Computed values

crystal & symmetry & method & result & experiment \\
\hline
tetragonal Ba₂MnZn₂As₂O₂ & I4/mmm & DFT-PBEsol & magnetic moment 0.51 μB per atom & - \\
tetragonal AlN & P4₂/mnm & DD-r²SCANH & computed smallest direct gap 6.161 eV & AlN (F-43m): smallest direct gap = 5.93 eV (film, spectroscopic ellipsometry) \\
tetragonal LaZn₂Al₂ & P4/mmm & rSCAN & density of states within about 0.2 eV of the Fermi level 0.251 states/eV per atom & - \\
hexagonal Cd₂HgS₃ & P6₃mc & DFT-r2SCAN & formation energy -0.63 eV per atom & - \\